When monoclinic HfSiP<sub>2</sub> (space group No. 6) is calculated with PBEsol, the average volume per atom is 16.1 Å^3/atom.
When tetragonal Zr<sub>2</sub>N<sub>2</sub>S (space group No. 139) is calculated with SG4, the average volume per atom is 20.2 Å^3/atom. In experiments on Zr2N2S (P-3m1), the volume is 14.43 Å³/atom (diffraction).
When orthorhombic TiW<sub>2</sub>Sn (space group No. 40) is calculated with PBEsol, the average volume per atom is 16.5 Å^3/atom.
We ran WC on CsCuS (space group Cmcm) and found that its average volume per atom is 36.1 Å^3/atom.
We ran PBEsol on orthorhombic ordered In<sub>0.25</sub>Ga<sub>0.75</sub>N (space group No. 25) and found that its average volume per atom is 12.3 Å^3/atom.
When orthorhombic ordered In<sub>0.25</sub>Al<sub>0.75</sub>P<sub>0.5</sub>As<sub>0.5</sub> (space group No. 25) is calculated with SCAN+rVV10, the average volume per atom is 22.6 Å^3/atom.
When orthorhombic CH<sub>3</sub>Cl (space group No. 36) (under an applied pressure of 1.5 GPa) is calculated with optB88-vdW, the average volume per atom is 10.3 Å^3/atom.
When Mg2TaIn (space group P4/mmm) is calculated with HSE06, the average volume per atom is 19.4 Å^3/atom.
We ran r2SCAN+SOC on Ca3AuN (space group Pm-3m) (+1.2% uniaxial strain along [001]) and found that its average volume per atom is 22.2 Å^3/atom. As measured, unstrained Ca3AuN (Pm-3m) has a volume of 22.42 Å³/atom (diffraction).
We ran HSE12s on rhombohedral MgRh<sub>5</sub> (space group No. 155) ((0001) plane strained biaxially by +1.2%) and found that its average volume per atom is 13.9 Å^3/atom.
When trigonal TiWC (space group No. 157) is calculated with LDA, the average volume per atom is 12.0 Å^3/atom.
We ran PET-MAD-S 1.6 (machine-learned potential) on orthorhombic barium indate (-1.2% [100] uniaxial strain) and found that its average volume per atom is 17.0 Å^3/atom. As measured, unstrained Ba2In2O5 (Ima2) has a volume of 16.97 Å³/atom (diffraction).
When tetragonal tantalum tetratelluride (space group No. 124) (+1.6% [001] uniaxial strain) is calculated with HSE06, the average volume per atom is 29.9 Å^3/atom. In experiments on unstrained TaTe4 (P4cc), the volume is 28.89 Å³/atom (diffraction).
When fcc platinum is calculated with SCAN, the average volume per atom is 14.9 Å^3/atom. Experiment gives it a volume of 15.08 Å³/atom (diffraction).
We ran PBEsol+U on tetragonal Y<sub>2</sub>CuZnSb<sub>2</sub>O<sub>2</sub> (space group No. 115) and found that its average volume per atom is 18.4 Å^3/atom.
When tetragonal NbRhPtCu (space group No. 119) is calculated with PBEsol, the average volume per atom is 14.2 Å^3/atom.
We ran PBEsol on rhombohedral V<sub>2</sub>NbMoC<sub>3</sub> (space group No. 160) and found that its average volume per atom is 10.6 Å^3/atom.
We ran r2SCAN on rhombohedral BaHfAs<sub>2</sub> (space group No. 166) and found that its average volume per atom is 26.5 Å^3/atom.
We ran HSE06 on trigonal CaInAlF<sub>6</sub> (space group No. 149) and found that its average volume per atom is 17.5 Å^3/atom.
We ran r2SCAN on orthorhombic Mg<sub>2</sub>OS (space group No. 59) ((001) plane strained biaxially by +1.6%) and found that its average volume per atom is 14.1 Å^3/atom.
When orthorhombic Zr<sub>3</sub>Pd<sub>4</sub>Bi<sub>3</sub>As (space group No. 23) is calculated with PBEsol, the average volume per atom is 22.8 Å^3/atom.
When Sc2Hf2O7 (space group C2/m) is calculated with PBEsol, the average volume per atom is 14.3 Å^3/atom.
When orthorhombic TiW<sub>2</sub>TaSi<sub>4</sub> (space group No. 25) is calculated with r2SCAN, the average volume per atom is 15.1 Å^3/atom.
When tetragonal Ta<sub>4</sub>WNb (space group No. 123) is calculated with r2SCAN, the average volume per atom is 17.6 Å^3/atom.
We ran r2SCAN+D3(BJ) on As4Se5 (space group P21/m) (at 1.5 GPa) and found that its average volume per atom is 25.8 Å^3/atom.
When trigonal ordered In<sub>0.25</sub>Al<sub>0.75</sub>Sb<sub>0.5</sub>P<sub>0.5</sub> (space group No. 156) (+0.5% [1-100] uniaxial strain) is calculated with PBEsol, the average volume per atom is 25.9 Å^3/atom.
We ran r2SCANh on KYIn2Cl6 (space group R3) and found that its average volume per atom is 32.5 Å^3/atom.
When Cs2NiBr5 (space group I4mm) is calculated with PBEsol, the average volume per atom is 35.5 Å^3/atom.
We ran Stillinger-Weber (force field) on orthorhombic CdHg<sub>2</sub>Te<sub>3</sub> (space group No. 36) and found that its average volume per atom is 33.8 Å^3/atom.
We ran LDA on Mg2SSe (space group P-4m2) and found that its average volume per atom is 23.5 Å^3/atom.
We ran revPBE0 on InAl6P6As (space group R3m) and found that its average volume per atom is 21.8 Å^3/atom.
We ran r2SCAN on CdBeSSe (space group Pmn21) (+0.8% biaxial strain in the (001) plane) and found that its average volume per atom is 21.1 Å^3/atom.